Simulation summary

Formula & Space group & Case & Functional & Remark & Result & experiment \\
\hline
rocksalt indium nitride & - & biaxial ε_∥ = +0.8%, (001) plane & DFT (PBEsol) & without LO-TO splitting & highest-frequency Γ mode without LO–TO splitting 304 cm^-1 & InN (F-43m): highest zone-centre phonon = 457 cm⁻¹ (film, Raman scattering) \\
Fe6PtNi5 & P4/mmm & +0.8% uniaxial strain parallel to [110] & PET-OMat-S (machine-learned potential) & - & mean atomic volume 11.8 Å^3/atom & - \\
Cs2SnBrClI4 & I4mm & biaxial ε_∥ = +1.5%, (001) plane & DFT (r2SCAN) & - & computed direct band gap 0.890 eV & - \\
Fe2PtPd & P4/mmm & in the ferromagnetic phase & DFT (PBE) & - & electronic density of states near the Fermi level (within about 0.4 eV) 0.758 states/eV per atom; spin polarization near the Fermi level -52.83 %; max. atomic spin moment m_s 2.948 μ_B & - \\
lithium osmate & R-3c & biaxial ε_∥ = +0.75%, (0001) plane & DFT (PBE) & - & a-axis lattice constant 5.186 Å; c-axis length 13.10 Å; ρ 8.005 g/cm³; average nearest-neighbor distance 1.942 Å; shortest O nearest-neighbour distance 1.936 Å; d_max from O to its first coordination shell 1.966 Å & unstrained LiOsO3 (centrosymmetric R-3c): a = 5.07, c = 13.224 Å (300 K, neutron diffraction) \\
zirconium monosulfide & P4/nmm & biaxial ε_∥ = +2%, (100) plane & DFT (PBE) & - & electronic density of states near the Fermi level (within about 0.2 eV) 0.654 states/eV per atom; ⟨v_F⟩ 4.781 10⁵ m/s; strain energy E_s 4.796 meV atom⁻¹; direction-averaged in-plane stress σ_ip (positive for tension) 2.180 GPa & - \\
palmierite-type strontium orthovanadate & - & +2.4% uniaxial strain parallel to [0001] & vdW-DF & - & average electron effective mass 2.30 mₑ & - \\
MgCd3S2Se2 & P3m1 & - & DFT (PBEsol) & - & elastic modulus C13 39.48 GPa; elastic modulus C33 87.61 GPa; elastic modulus C44 13.91 GPa; ν_H 0.366; v_L (polycrystal) 4.039 km s⁻¹; transverse wave speed c_T in a polycrystalline solid 1.858 km s⁻¹ & - \\
ZrReS3Te & P3m1 & - & AM05 & - & computed VBM–CBM gap 0.00 eV & - \\
VNBr & Cmmm & at p = 6 GPa & PET-OMat-S (machine-learned potential) & - & mean atomic volume 14.4 Å^3/atom & - \\
BaBrI & P3m1 & - & DFT-LDA & - & mean atomic volume 42.2 Å^3/atom & - \\
PbZnSSe & R3m & - & DFT (PBE) & doubtful: it includes the strain energy of another functional's geometry & formation energy per atom -0.50 eV per atom & - \\
Cs2PbGeBr6 & P4/mmm & keeping the Cs2PbGeI6 lattice & HSE03 & - & computed VBM–CBM gap 2.19 eV & - \\
TiMoCN & Cm & biaxial ε_∥ = -2.4%, (001) plane & SevenNet-0 (machine-learned potential) & - & strain energy E_s 13.63 meV atom⁻¹; direction-averaged in-plane stress σ_ip (positive for tension) -8.343 GPa & - \\
ZrCrN2 & P-3m1 & - & DFT (PBE) & not the ground state & formation energy per atom -0.84 eV per atom & - \\
GeSb2Se4 & - & sheet, -2% uniaxial strain in its plane, at right angles to a shortest lattice vector & DFT-LDA & doubtful: the gap is so narrow that the bands may be crossed or inverted & computed direct band gap 0.449 eV & - \\
ε-Au3In & - & - & DFT (PBE) & - & a-axis lattice constant 4.786 Å; cell length b 6.038 Å; c-axis length 5.246 Å; ρ 15.46 g/cm³; average nearest-neighbor distance 2.957 Å & a = 4.746, b = 5.864, c = 5.168 Å (X-ray diffraction, on the paper's own axes) \\
ZnInAlO4 & R3m & - & PBE+D3(BJ) & - & mean atomic volume 11.4 Å^3/atom & - \\
fcc rhenium & - & - & DFT (PBE) & - & elastic modulus C44 222.1 GPa; orientationally averaged unscreened plasma frequency 9.372 eV; ρ × λ (directional average) 4.583 10⁻¹⁶ Ω m²; ν_H 0.281; v_L (polycrystal) 5.454 km s⁻¹; transverse wave speed c_T in a polycrystalline solid 3.010 km s⁻¹ & Re (P63/mmc): Poisson's ratio = 0.3, longitudinal speed of sound = 5.3 km/s (polycrystal), transverse speed of sound = 2.89 km/s (polycrystal) \\
t-tellurium & - & - & DFT-LDA & - & elastic modulus C44 49.12 GPa; ν_H 0.240; v_L (polycrystal) 3.335 km s⁻¹; transverse wave speed c_T in a polycrystalline solid 1.950 km s⁻¹; θ_D from elastic constants 202.6 K & C44 = 30.94 GPa (single crystal), Poisson's ratio = 0.33 (hexagonal), longitudinal speed of sound = 2610 m/s, transverse speed of sound = 1.41 km/s (polycrystal, 98% dense, ultrasonic pulse-echo), Debye temperature = 153 K (low-temperature value) \\
silica & Fddd & +1.2% uniaxial strain parallel to [001] & HSE06@PBE & - & computed direct band gap 7.512 eV & unstrained SiO2 (P42/mnm): optical gap = 8.75 eV (single crystal, 290 K, optical absorption threshold) \\
Ti4WC5 & R-3m & - & DFT (PBEsol) & - & a-axis lattice constant 3.037 Å; c-axis length 37.38 Å; ρ 7.265 g/cm³; average nearest-neighbor distance 2.145 Å; shortest Ti nearest-neighbour distance 2.136 Å; d_max from Ti to its first coordination shell 2.161 Å & - \\
Cu2Al3 & P-3m1 & biaxial ε_∥ = +1.6%, (0001) plane & DFT (PBE) & - & mean atomic volume 15.4 Å^3/atom & - \\
tin monosulfide & - & atomically thin sheet, +1.6% uniaxial strain along the shortest lattice vector & DFT (PBEsol) & - & strain energy E_s 0.956 meV atom⁻¹; uniaxial stress as force per unit width (positive for tension) 0.472 N/m & - \\